Simulation summary

Sr2TiMoO6 (#87) was studied in HSE06, where its magnetic moment equals 0.2 μ_B/atom.
Within LDA, MnPt$_2$Al (Fm$\bar{3}$m) is found to have a magnetic moment of 1.0 μ_B/atom.
Within PBE, Fe$_7$Co$_4$Ni$_3$ (P4/mmm) (+2% uniaxial deformation along [001]) is found to have a magnetic moment of 2.0 μ_B/atom.
LaYV$_2$O$_6$ (P$\bar{3}$m1) (ferromagnetic) was studied in r2SCAN, where its magnetic moment equals 0.4 μ_B/atom.
Fe$_2$PCl (P4mm) (+2% [110] uniaxial strain, lateral dimensions fixed) was studied in r2SCAN+rVV10, where its magnetic moment equals 1.3 μ_B/atom.
When Co (Fm-3m) is measured, the saturation moment per atom is 1.7 μB (fcc, bulk phase value). cobalt (Co) (Fm$\bar{3}$m) was studied in PBE, where its magnetic moment equals 1.7 μ_B/atom.
VSnHfSe$_6$ (P3m1) was studied in r2SCAN, where its magnetic moment equals 0.1 μ_B/atom.
Co3PtNi3 (R3m) (+2% uniaxial strain along [0001]) was studied in revPBE, where its magnetic moment equals 1.0 μ_B/atom.
Within PBEsol, HfVSe$_4$ (Pc) (-0.75% equibiaxial strain in (001)) is found to have a magnetic moment of 0.2 μ_B/atom.
Within LDA, CoSbO$_4$ (I$\bar{4}$m2) (+1.6% equibiaxial strain in (100)) (remark: doubtful) is found to have a magnetic moment of 0.1 μ_B/atom.
ordered W$_{0.5}$Mo$_{0.5}$Co$_3$ (P$\bar{6}$m2) was studied in r2SCAN, where its magnetic moment equals 0.5 μ_B/atom.
AuBiCr$_2$O$_6$ (R3) was studied in r2SCAN, where its magnetic moment equals 0.4 μ_B/atom.
Within PBE+U, CdMnO$_2$ (C2/m) is found to have a magnetic moment of 0.0 μ_B/atom.
Within optB86b-vdW, cubic potassium hexabromorhenate (Fm$\bar{3}$m) (remark: not the ground state) is found to have a magnetic moment of 0.3 μ_B/atom.
MoReTe$_4$ (P$\bar{6}$m2) was studied in r2SCAN+rVV10 (remark: doubtful: the cell isn't fully relaxed), where its magnetic moment equals 0.1 μ_B/atom.
Within PBE+U, HfVO$_4$ (P$\bar{4}$m2) is found to have a magnetic moment of 0.2 μ_B/atom.
Experimentally, unstrained Cu2MnSnS4 (I-42m) has a saturation moment per atom of 0.5875 μB (in a saturating field, 1.4 K, vibrating-sample magnetometry). stannite Cu2MnSnS4 (I-42m) (+1.5% biaxial strain in the (001) plane, other dimensions held) was studied in PBEsol, where its magnetic moment equals 0.6 μ_B/atom.
CoAgNi (P3m1) (-2.25% [0001] uniaxial strain, lateral dimensions fixed) was studied in rev-vdW-DF2 (remark: doubtful), where its magnetic moment equals 0.0 μ_B/atom.
Within r2SCAN, NiHfNb$_2$O$_8$ (P2) is found to have a magnetic moment of 0.2 μ_B/atom.
Ba2FeTaO6 (P4/mmm) was studied in HSE03, where its magnetic moment equals 0.5 μ_B/atom.
Within PBEsol, La2CoNi7Zn2 (P-6m2) (+1% biaxial strain in the (0001) plane) is found to have a magnetic moment of 0.1 μ_B/atom.
Within r2SCAN, Ca4Sc2Mn2O11 (P4/mmm) (on the lattice of Ca4Al2Mn2O11) is found to have a magnetic moment of 0.3 μ_B/atom.
When Fe (Im-3m) is measured, the saturation moment per atom is 2.22 μB (ground state). iron (Fe) (Im$\bar{3}$m) was studied in RPBE, where its magnetic moment equals 2.2 μ_B/atom.
Experimentally, unstrained Li2CoCl4 (Cmmm) has a saturation moment per atom of 0.34 μB (powder, in a saturating field, 2.5 K, SQUID magnetisation at 70 kOe). Li2CoCl4 (Cmmm) (-4.5% biaxial strain in the (001) plane) was studied in r2SCAN, where its magnetic moment equals 0.4 μ_B/atom.
Within PBE, Mg$_3$Mn$_4$Al$_2$ (P$\bar{1}$) is found to have a magnetic moment of 0.4 μ_B/atom.
Within PBEsol+U, TiVO$_4$ (Cm) ((010) biaxial strain, ε$_∥$ = +2.4%, ε$_⊥$ = 0) is found to have a magnetic moment of 0.2 μ_B/atom.
Within TPSS, Al$_5$Co$_2$MnPtAu (Pm) is found to have a magnetic moment of 0.1 μ_B/atom.
Within PBE+U, CoAs3O9 (Cc) is found to have a magnetic moment of 0.0 μ_B/atom.
RuIr$_2$TaO$_8$ (Cmm2) was studied in LAK, where its magnetic moment equals 0.1 μ_B/atom.
Within r2SCAN, Ag$_2$Mn$_3$BiO$_8$ (R$\bar{3}$m) is found to have a magnetic moment of 0.7 μ_B/atom.
Pb2TiBeSr (P4/nmm) (using the CaBeTiPb2 cell parameters) was studied in PBE (remark: doubtful), where its magnetic moment equals 0.3 μ_B/atom.
VHf$_2$TaO$_8$ (Cmm2) was studied in LAK, where its magnetic moment equals 0.2 μ_B/atom.